Computed values

* Li2AgAl3O6 (C2/m, no. 12), (001) plane strained biaxially by -0.8%: PBE+D3(BJ) mean electron mass 0.45 m_e
* magnesium metasilicate (Cm, no. 8): SevenNet-0 (machine-learned potential) (remark: doubtful: it relaxed to a cell whose proportions differ from the given one's by over 8%) lowest optical phonon at the zone centre (negative if imaginary) 63.85 cm⁻¹
* ordered ZnS0.5Se0.5 (P-4m2, no. 115): GGA-PBE mean electron mass 0.13 m_e
* hexagonal lanthanum oxysulphide: optB88-vdW lowest optical phonon at the zone centre (negative if imaginary) 102.5 cm⁻¹
* HfSi (Cmmm): GGA-PBE lowest optical phonon at the zone centre (negative if imaginary) 85.70 cm⁻¹
* LuAl3N4 (P3m1, no. 156): GGA-PBEsol volume 11.8 Å³/atom
* cubic perovskite sodium metaniobate: MACE-MPA-0+D3(BJ) (machine-learned potential) volume 12.7 Å³/atom; vs measured: volume = 12.24 Å³/atom (diffraction)
* Sn3Sb4 (P63/m): LDA elastic constant C44 1.18 GPa, Poisson's ratio (Hill average) 0.457, longitudinal speed of sound in a polycrystal 1.984 km/s, transverse speed of sound in a polycrystal 0.561 km/s, elastic Debye temperature 57.21 K
* ordered VS0.5Se1.5 (P3m1, no. 156), (0001) plane strained biaxially by +2%: LDA density of states within about 0.2 eV of the Fermi level 0.665 states/eV per atom, spin polarisation near the Fermi level -26.23 %, largest spin moment on one atom 0.779 μB, mean in-plane stress, positive in tension 3.622 GPa
* CdVO3 (Cmcm, no. 63), relaxed from Cmc2_1: GGA-PBEsol volume 16.1 Å³/atom; vs measured: CdVO3 (Pnma): volume = 13.39 Å³/atom (diffraction)
* zinc-blende gallium monoarsenide (F-43m, no. 216), uniaxial [110] strain of +1%: PBE+D3(BJ) calculated smallest direct gap 0.345 eV; vs measured: unstrained GaAs (sphalerite, F-43m): band gap = 1.43 eV (at Γ)
* Cd3SeTe2 (Cm), Cm order with 39% unlike pairs: PET-OMAD-S (machine-learned potential) energy of formation -0.43 eV/atom
* TiAlN2 (P-4m2, no. 115): PET-MAD-S 1.6 (machine-learned potential) (remark: without LO-TO splitting) top optical phonon 717 cm-1
* InAuS (Cmme): BLYP calculated band gap 0.00 eV
* MoVTe2Se2 (P3m1, no. 156), (0001) plane strained biaxially by +0.5%: rev-vdW-DF2 net moment 0.13 μB/atom
* Ti8C5 (R-3m, no. 166), uniaxial [0001] strain of +0.75%: GGA-PBE mean transverse strain -0.132 %